Simulation summary

SeTe (space group C2/m, monoclinic), -1% isotropic strain within the (001) plane; LDA (remark: doubtful: it relaxed to a cell whose proportions differ from the given one's by over 8%); density of states within about 0.2 eV of the Fermi level 0.359 states/eV per atom; mean Fermi velocity 7.858 10⁵ m/s; energy relative to the unstrained cell 0.871 meV/atom; mean in-plane stress, positive in tension -0.557 GPa
IrSn2 (space group Fm-3m); HSE06; density of states within about 0.2 eV of the Fermi level 0.349 states/eV per atom; mean Fermi velocity 8.992 10⁵ m/s
Ag2Co3Ti2 (space group R3m, rhombohedral); GGA-PBEsol; density of states within about 0.2 eV of the Fermi level 1.166 states/eV per atom; largest spin moment on one atom 1.808 μB
La6GePb2 (space group Amm2); HSE06; density of states within about 0.2 eV of the Fermi level 0.650 states/eV per atom
Sn4Ni2Pt (space group R-3m, rhombohedral); optB88-vdW; density of states within about 0.2 eV of the Fermi level 0.363 states/eV per atom
MnMoCrV (space group P42/mmc, tetragonal); rVV10; density of states within about 0.2 eV of the Fermi level 0.703 states/eV per atom; spin polarisation near the Fermi level -7.53 %; largest spin moment on one atom 0.311 μB
Ni3CoPt4Mn (space group Imm2, orthorhombic); GGA-PBEsol; density of states within about 0.2 eV of the Fermi level 1.065 states/eV per atom; spin polarisation near the Fermi level -34.64 %; largest spin moment on one atom 3.209 μB
Li3Y3AgCuZn (space group P-6); GGA-PBEsol; density of states within about 0.2 eV of the Fermi level 0.971 states/eV per atom
Sr3Zn4Si2 (space group C2/m), +0.75% biaxial strain in the (001) plane; LDA; density of states within about 0.2 eV of the Fermi level 0.411 states/eV per atom; energy relative to the unstrained cell 1.024 meV/atom; mean in-plane stress, positive in tension 0.924 GPa
Mn2TmGe2 (space group I4/mmm, tetragonal), +1.5% isotropic strain within the (110) plane; HSE06; density of states within about 0.2 eV of the Fermi level 0.235 states/eV per atom; spin polarisation near the Fermi level -28.91 %; largest spin moment on one atom 3.728 μB; vs measured: unstrained Mn2TmGe2 (I4/mmm): ordered moment = 6.63 μB (polycrystal, for Tm, 2 K, neutron powder diffraction)
ordered Sn0.5Ge2.5Pb (space group Pmm2, orthorhombic), -2.25% [001] uniaxial strain; HSE06; density of states within about 0.2 eV of the Fermi level 0.079 states/eV per atom
AlAg2BaS4 (space group I-42m, tetragonal); rMS-RPBEl; density of states within about 0.2 eV of the Fermi level 0.381 states/eV per atom
PtCu (space group C2); WC; density of states within about 0.2 eV of the Fermi level 0.679 states/eV per atom
Ni3Rh3Al2 (space group Pmmm), on the lattice of Pt3Rh3Al2; optB88-vdW; density of states within about 0.2 eV of the Fermi level 1.256 states/eV per atom; spin polarisation near the Fermi level -7.12 %; largest spin moment on one atom 0.290 μB
Mn3NbHfGe4 (space group Fmm2, orthorhombic); r²SCAN; density of states within about 0.2 eV of the Fermi level 0.418 states/eV per atom; spin polarisation near the Fermi level 34.26 %; largest spin moment on one atom 2.499 μB
PbAl2GaLa2 (space group P-6m2, hexagonal); LDA; density of states within about 0.2 eV of the Fermi level 0.458 states/eV per atom